[MACE-MPA-0 (machine-learned potential)] AlMg2Si2 (Immm): formation energy from the elements = 0.03 eV atom⁻¹
[vdW-DF-cx] LaO4Y2 (Cmcm), +1.5% (001) biaxial strain (remark: doubtful: the average over energy may be far from the value at the Fermi level itself, and can even change the other way): N(E) within ~0.4 eV of EF = 0.276 states/eV per atom
[HSE06+D3] urea (CH4N2O) (P-421m), at p = 1 GPa: electron band mass = 0.78 m_0
[r²SCAN+D3(BJ)] C8H6S2 (P21/c), [001], [010] shear strain component = +2.4%: strain energy = 0.132 meV/atom, τ_shear = 0.155 GPa
[r²SCAN] AsClCu2 (P3m1), at p = 1.5 GPa: volume = 16.8 Å³ per atom
[GGA-PBEsol] In3NdZn (I4mm): calculated band gap = 0.00 eV
[MS-B86bl] CuRh (Pm-3m): N(E) within ~0.2 eV of EF = 1.043 states/eV per atom, Fermi velocity averaged over the Fermi surface = 3.764 10⁵ m/s, spin polarization near the Fermi level = -35.79 %, maximum local spin moment = 0.829 μB
[DD-r²SCANH] 4H-CSi, [1-100], [11-20] shear strain component = +1.5%: calculated direct band gap = 4.626 eV; vs observed: unstrained CSi (cubic, F-43m): smallest direct gap = 6.0 eV (300 K)
[r²SCAN] CoFe5Rh2 (P42/mmc): total magnetic moment per atom = 2.33 μB per atom
[SevenNet-l3i5 (machine-learned potential)] Co3N (P6322), +1.6% biaxial strain in the (10-10) plane: strain energy = 2.701 meV/atom, average in-plane stress (tensile positive) = 2.848 GPa
[r²SCAN] As2CdRb2Zn (P-4m2): calculated band gap = 0.33 eV
[r²SCAN] AlAs2GaPd10 (I4/mmm): volume = 15.4 Å³ per atom
[HSE] Ge2Pt2Zn (P-3m1) (remark: without LO-TO splitting): highest phonon wavenumber at q = 0 (without LO–TO splitting) = 245 cm⁻¹
[r²SCAN] As3In4N (Pmm2): lattice parameter a = 4.115 Å, lattice constant b = 8.327 Å, unit-cell edge length c = 5.758 Å, ρ = 5.875 g cm⁻³, average nearest-neighbor distance = 2.413 Å
[HSE] Au2GeSe3 (P31m): calculated band gap = 0.00 eV
[PET-OMAD-S (machine-learned potential)] AgAlCd2Se4 (Cm): Voigt–Reuss–Hill shear modulus = 14.51 GPa, Young's modulus (Voigt–Reuss–Hill average) = 39.75 GPa, polycrystalline Poisson's ratio ν (Hill average) = 0.370, longitudinal sound velocity vl (polycrystalline) = 3.620 km/s, transverse acoustic velocity vT in polycrystalline form = 1.645 km/s, ΘD (elastic) = 186.0 K
[MACE-MPA-0 (machine-learned potential)] PbIn2O4 (Fd-3m), on the lattice of CaIn2O4: bulk modulus = 127 GPa
[GGA-PBEsol] Mn2RhSe4 (C2/m), parallel spins: maximum local spin moment = 2.753 μB, N(E) within ~0.4 eV of EF = 0.666 states/eV per atom, spin polarization near the Fermi level = -21.18 %
[GGA-PBEsol] Al5CoNiTa (Pmm2), lattice fixed to that of TaNbNiAl5: ΘD (elastic) = 417.1 K
[LDA] Nb4Ga3 (P6/mmm), +1% uniaxial strain along [1-100]: volume = 15.8 Å³ per atom
[r²SCAN+D3(BJ)] HfTe6TiZr (Cm): volume = 29.5 Å³ per atom
[rVV10] C10H7As3 (P-1): volume = 13.0 Å³ per atom
[rev-vdW-DF2] CO2 (R-3c) (remark: doubtful): hole conductivity effective mass (directional harmonic mean) = 4.705 m_0
[PET-OMAD-S+D3(BJ) (machine-learned potential)] C10H16N2O2 (P-1), at p = 1 GPa: volume = 7.3 Å³ per atom; vs observed: C10H16N2O2 (P-1) at ambient pressure: volume = 8.25 Å³/atom (150 K, diffraction)